Sn2P2Se6 [P21/c] by r²SCAN+D3 => lattice constant a 6.850 Å, unit-cell edge length b 7.678 Å, lattice parameter c 11.902 Å, ∠(a, c) 124.34 deg [experiment: a = 6.808, b = 7.682, c = 11.667 Å (single crystal, 293 K, single-crystal X-ray diffraction, on the paper's own axes)]